monoclinic LaGaTeSe in Pm, 2:2 superlattice
functional: r²SCAN
ΔH_f: -1.4 eV atom⁻¹

rhombohedral Cr₃Mo₃Si₂ in R32, 1:1 superlattice
functional: r²SCAN
ΔH_f: -0.2 eV atom⁻¹

rhombohedral Sc₂AsS in R3̄m
functional: RPA@r²SCAN
ΔH_f: -1.8 eV atom⁻¹

monoclinic LuTaS₄ in P2/m
functional: vdW-DF-cx
remark: doubtful: it includes the strain energy of another functional's geometry
ΔH_f: -1.6 eV atom⁻¹

HfTiZr2S2Se6 in Pm, 1 + 1 superlattice
functional: LDA
ΔH_f: -1.4 eV atom⁻¹

hexagonal V₄InGaC₂ in P6̄m2, 3:3 superlattice
functional: r²SCAN
ΔH_f: -0.5 eV atom⁻¹

hexagonal MnB₂ in P6/mmm
functional: GGA-PBEsol
remark: not the ground state
ΔH_f: -0.3 eV atom⁻¹
experiment: formation enthalpy -0.3252 eV/atom (298 K)

trigonal TiCo₂AsP in P3m1, 3:3 superlattice
functional: GGA-PBEsol
ΔH_f: -0.7 eV atom⁻¹

cubic Ba₂RuNbO₆ in Fm3̄m
functional: SevenNet-l3i5 (machine-learned potential)
ΔH_f: -2.3 eV atom⁻¹

tetragonal SrCaGe₂N₂ in P4mm, 1:1 superlattice
functional: GGA-PBEsol
ΔH_f: -0.7 eV atom⁻¹

trigonal KNaCd₂Sb₂ in P3̄m1
functional: r²SCAN
ΔH_f: -0.5 eV atom⁻¹

tetragonal Nb₂NiRu in P4/mmm, 1:1 superlattice
functional: r²SCAN
ΔH_f: -0.2 eV atom⁻¹

orthorhombic Ca₄NiCo₃ in Pmm2
functional: MACE-MPA-0 (machine-learned potential)
ΔH_f: 0.1 eV atom⁻¹

MoPt2-type VPt₂
functional: vdW-DF3-opt2
ΔH_f: -0.6 eV atom⁻¹
experiment: formation enthalpy -111.6 kJ/mol (direct synthesis calorimetry at 1473 K)

tetragonal Cr₂C in I4/mcm
functional: GGA-PBEsol
ΔH_f: 0.0 eV atom⁻¹

monoclinic Cd₂ZnHgS₄ in Pc, 2:2 superlattice
functional: GGA-PBEsol
ΔH_f: -0.5 eV atom⁻¹

TaAs2 in C2/m
functional: r²SCAN
ΔH_f: -0.5 eV atom⁻¹

tetragonal Ti₄CO₂N in P4/mmm, 2:2 superlattice
functional: LAK
remark: doubtful: it includes the strain energy of another functional's geometry
ΔH_f: -2.0 eV atom⁻¹

orthorhombic ordered Mg₀.₅Zn₀.₅Se in Cmmm, 1:1 superlattice
functional: r²SCAN
ΔH_f: -1.1 eV atom⁻¹

trigonal LuAgTe₂ in P3̄m1
functional: r²SCAN
ΔH_f: -1.0 eV atom⁻¹

monoclinic ordered NbMo₂.₅W₂.₅ in P2/m, 1:1 superlattice
functional: r²SCAN
ΔH_f: -0.1 eV atom⁻¹

orthorhombic BaCuSi₂ in Cmcm
functional: MACE-MPA-0 (machine-learned potential)
ΔH_f: -0.3 eV atom⁻¹

cubic Fe₂TiSi in Fm3̄m
functional: r²SCAN
ΔH_f: -0.5 eV atom⁻¹

orthorhombic YPtGe₂ in Cmcm
functional: r²SCAN+rVV10
remark: doubtful: it includes the strain energy of another functional's geometry
ΔH_f: -0.9 eV atom⁻¹